When Rb2PdF5 [P4/mmm] is calculated with SevenNet-l3i5 (machine-learned potential), the atomic volume is 20.7 Å3/atom.
We ran HSE06 hybrid DFT on tetragonal Mn2InGe [P4/mmm, #123] (remark: doubtful: it relaxed to a cell whose proportions differ from the given one's by over 8%) and found that its shear sound speed (polycrystalline) is 1.733 km s⁻¹ and its elastic-constant Debye temperature T_D is 218.3 K.
When orthorhombic W3Ru [Immm, #71] is calculated with DFT-LDA, the mean density of states in a window of roughly ±0.2 eV centred on E_F is 0.842 states/eV per atom and the average v_F is 4.235 10⁵ m/s.
When rhombohedral ordered ScSe0.5S0.5 [R3m, #160] is calculated with DFT-LDA, the mean density of states in a window of roughly ±0.2 eV centred on E_F is 0.204 states/eV per atom and the average v_F is 2.897 10⁵ m/s.
When rhombohedral MgCdSTe [R3m, #160] is calculated with HSE06 hybrid DFT, the calculated band-gap energy is 1.60 eV.
When Hf4NbVC6 [C2/m] is calculated with HSE06 hybrid DFT, the E_f is -0.87 eV/atom.
We ran MACE-MPA-0 (machine-learned potential) on tetragonal Ag2ZnGa [I-4m2, #119] and found that its E_f is -0.03 eV/atom.
We ran vdW-DF3-opt1 on tetragonal Pb4GeS3Se2 [I4mm, #107] and found that its E_f is -0.54 eV/atom.
We ran EAM (force field) on AgCu [R-3m] (remark: without LO-TO splitting) and found that its highest phonon wavenumber at q = 0 (without LO–TO splitting) is 210 1/cm.
We ran DFT (PBEsol) on cubic SrSnCl6 [Fm-3m, #225] (remark: doubtful) and found that its m_h* (harmonic average over directions) is 2.166 m₀.
Experimentally, unstrained SrCl2 (Fm-3m) has a band gap of 7.5 eV (Cl K and L2). When fluorite-type SrCl2 [Fm-3m, #225] (-1.5% (001) biaxial strain) is calculated with GW (G₀W₀@PBE), the calculated lowest direct bandgap is 7.956 eV.
When triclinic Na3InI3Cl3 [P1, #1] is calculated with r2SCAN meta-GGA (remark: doubtful: the cell and its end members may not have kept one structure), the energy of mixing ΔE_mix (reference states: Na3InCl6 and Na3InI6, both in space group R-3) is 18.44 meV per atom.